First-principles data

Cu$_{2}$GeTeS$_{2}$ (space group Imm2, orthorhombic), substitutional cobalt on the copper site; the study of a defect (r2SCAN, against HSE06's band edges); defect formation energy at mid-gap under the most favorable growth conditions 0.57 eV
Ca$_{4}$N$_{2}$HI (space group R$\bar{3}$m, rhombohedral); r2SCAN+rVV10; bulk modulus 56 GPa
Cu2InAlSe3S (space group P1); r2SCAN+rVV10; density 5.10 g/cc; formation energy with respect to competing phases 23 meV/atom; atomization energy per atom 3.90 eV atom⁻¹
CdZn7Se8 (space group F-43m); r2SCAN+rVV10; V/N 23.2 Å³/atom
MnP-type IrSi; r2SCAN+rVV10; G-modulus 100 GPa; tensile modulus 264 GPa
Pt$_{8}$Al (space group I4/mmm, tetragonal), boron at an interstitial site; r2SCAN; interstitial boron binding energy 0.13 eV; relaxation volume Ω$_{rel}$ of an interstitial boron atom 10.1 Å^3; net cell magnetic moment change ΔM for one added B atom 0.00 μB
YNiSi(101) surface (space group Pnma, orthorhombic); RPBE; DFT-RPBE adsorption energy E$_{ads}$ of H -0.66 eV; RPBE-calculated adsorption energy E$_{ads}$ for CO -1.596 eV; RPBE adsorption energy difference ΔE_H − ΔE_CO 0.94 eV
Sb$_{14}$Te$_{13}$S$_{8}$ (space group R$\bar{3}$, rhombohedral), start: r²SCAN; GW (G₀W₀@r2SCAN); calculated bandgap energy 0.49 eV
tetradymite Bi$_{2}$Te$_{2}$S; r2SCAN+rVV10; ΔH$_{f}$ -0.34 eV atom⁻¹
Ca$_{2}$Ga$_{2}$O$_{5}$(110) surface (space group Ima2, orthorhombic); r2SCAN+rVV10; γ$_{surf}$ 1.58 J m⁻²
ScZr3N (space group Pm-3m); r2SCAN; G-modulus 64 GPa; tensile modulus 164 GPa
perovskite NdVO$_{3}$; HSE06; V/N 11.8 Å³/atom [expt.: NdVO3 (Pm-3m): volume 11.77 Å³/atom (diffraction)]
MgFe3Cr8O16 (space group P-4m2); HSE06; ΔH$_{f}$ -2.28 eV atom⁻¹
Hf$_{3}$Pd$_{3}$Al$_{2}$ (space group C2/m, monoclinic); r2SCAN; density 10.67 g/cc; formation energy with respect to competing phases 106 meV/atom; atomization energy per atom 5.50 eV atom⁻¹; density of states at the Fermi level 0.59 per eV per atom
YCo$_{2}$In (space group Pmma, orthorhombic); r2SCAN; lowest E$_{f}$ (antisite pair) 1.23 eV
LaHBrF (space group R$\bar{3}$m, rhombohedral); r2SCAN+U ΔSCF, scaled to measurement; estimated lowest 4f→5d absorption energy of Ce³⁺ 4.18 eV